Q: What does mBJ give for orthorhombic SrPbZrTiO6 in Pmm2?
A: The computed band gap is 3.14 eV.

Task: estimate the HSE06@PBE result for a (11-20)-oriented surface of rhombohedral ordered Mg0.5Zn0.5S in R3m (3.9 Å film).
Answer: computed band gap 4.27 eV

Q: What does DFT (r2SCAN) give for a neutral Ge vacancy (VGe) (site 6 of 6) in trigonal ordered Ge0.75Si0.25 in P3m1 (32-atom cell, Ge-rich) (remark: doubtful)?
A: The formation energy is 2.61 eV.

Task: estimate the DFT (PBE) result for a sheet of Al2InGaSe4.
Answer: lattice constant a 3.851 Å, lattice constant b 6.688 Å, mean distance to the nearest neighbour 2.482 Å, height between the outermost atoms 5.147 Å, mean distance from In to its 4 nearest neighbours 2.674 Å and mean distance from Al to its 4 nearest neighbours 2.490 Å

Q: What does DFT (r2SCAN) give for a (100)-oriented surface of orthorhombic ordered MoAs0.5P0.5 in Pmn21 (6.6 Å film)?
A: The density of states within about 0.2 eV of the Fermi level is 0.722 states/eV per atom.

Task: estimate the DFT (PBEsol) result for triclinic MgCd2ZnTe2S2 in P1.
Answer: formation energy -0.65 eV per atom

Task: estimate the WC result for a (10-10)-oriented surface of hexagonal gallium(II) selenide in P63/mmc (16.3 Å film).
Answer: density of states within about 0.2 eV of the Fermi level 0.298 states/eV per atom

Q: What does DFT (r2SCAN) give for As substituting for Se (AsSe) in trigonal Mg2SnZn3S3Se3 in P31m (1 in 9) (remark: doubtful)?
A: The net spin moment of the cell is 1 μB.

Task: estimate the DFT (r2SCAN) result for a neutral lattice vacancy (VCu) in copper (27-atom cell, from the pure elements).
Answer: formation energy 1.05 eV
When Cu (fcc, Fm-3m) is measured, the vacancy formation energy is 1.3 eV (labelled unrelaxed).

Q: What does DFT (r2SCAN) give for a (010)-oriented surface of monoclinic PtPdMg2 in C2/m (4.5 Å film)?
A: The work function is 3.89 eV.

Q: What does r2SCAN+rVV10 give for orthorhombic Bi2O2BrCl in Imma?
A: The computed widest gap near the Fermi level is 2.662 eV and the computed gap between filled and empty levels is 2.662 eV.

Task: estimate the DFT (r2SCAN) result for a (100)-oriented surface of tetragonal Li2AuNiO4 in I-4m2 (10.8 Å film) (remark: doubtful: it includes the strain energy of another functional's geometry).
Answer: surface energy 0.39 J/m²

Task: estimate the EAM (force field) result for a (001)-oriented surface of orthorhombic Ni2Cu3 in Immm (12.7 Å film).
Answer: surface energy 2.91 J/m²

Q: What does rigid-ion Morse (force field) give for orthorhombic strontium stannate in Imma?
A: The volume is 13.4 Å³ per atom.
In experiments on SrSnO3 (Pnma), the volume is 13.13 Å³/atom (diffraction).

Q: What does DFT (PBE) give for a (001)-oriented surface of monoclinic TiGe2O6 in C2 (5.9 Å film)?
A: The surface energy is 1.43 J/m².

Q: What does SevenNet-l3i5 (machine-learned potential) give for monoclinic Ga6PN5 in Cm?
A: The elastic Debye temperature is 490.9 K.